PBEsol run on kyanite (Al₂SiO₅) finished: calculated band gap E_g = 5.5 eV; vs measured: band gap = 9.4 eV (kyanite, 300 K, normal-incidence specular reflectance)
HSE06 run on UWB₄ (Cmmm, orthorhombic), +3% (001) biaxial strain, out-of-plane dimension fixed (remark: doubtful) finished: maximum site-projected spin moment = 1.746 μ_B, strain energy = 35.59 meV/atom, mean in-plane stress (negative in compression) = 16.78 GPa
MS1 run on In₂Cu (P3̄m1, trigonal) finished: near-Fermi-level density of states (DOS, window half-width ≈ 0.2 eV) = 0.357 states/eV per atom
HSEsol run on Zr₃AlN (Cmcm, orthorhombic) finished: mean atomic volume = 17 Å^3/atom
PBEsol run on Ti2Co5NiAl4 (I4/mmm) finished: calculated band gap E_g = 0.0 eV
PET-OMat-S (machine-learned potential) run on In3Ga2As5 (C2), +1.2% biaxial strain in the (100) plane finished: mean atomic volume = 28 Å^3/atom
MACE-MPA-0 (machine-learned potential) run on A15 Zr3Au (Pm-3n) finished: mean atomic volume = 21 Å^3/atom; vs measured: volume = 20.64 Å³/atom (diffraction)
r2SCAN run on Mg₃Zn₃S₂Se₄ (P3m1, trigonal) finished: direction-averaged hole mass m_h (harmonic mean) = 0.466 m0
r2SCAN+rVV10 run on V2O5 (I4/mmm) finished: direction-averaged hole mass m_h (harmonic mean) = 1.875 m0
LDA run on Co6PtPd (P4/mmm) finished: net magnetization = 1.4 μB per atom
r2SCAN run on UPd₂Ge₂ (I4/mmm, tetragonal) (remark: not the ground state) finished: near-Fermi-level density of states (DOS, window half-width ≈ 0.2 eV) = 0.910 states/eV per atom, spin polarization ratio near the Fermi energy = 30.97 %, maximum site-projected spin moment = 2.531 μ_B; vs measured: ordered moment = 2 μB (ThCr2Si2 type, for U)
PBEsol run on WIr₅ (Amm2, orthorhombic), under biaxial strain of +2.4% in the (100) plane finished: mean atomic volume = 15 Å^3/atom
HSE06+D3(BJ) run on alpha-selenium(IV) oxide finished: calculated minimum vertical band gap = 5.312 eV, median of the energy distribution of optical transitions = 8.549 eV
WC run on NbFeSb (P63mc) finished: calculated minimum vertical band gap = 0.327 eV
PET-MAD-S 1.6+D3(BJ) (machine-learned potential) run on SrCuTeF (P4/nmm, tetragonal) finished: enthalpy of formation = -2.1 eV per atom
HSE06 run on Sr₂Zr₃O₈ (C2/m, monoclinic), 12 GPa finished: calculated minimum vertical band gap = 5.809 eV, direction-averaged hole mass m_h (harmonic mean) = 1.845 m0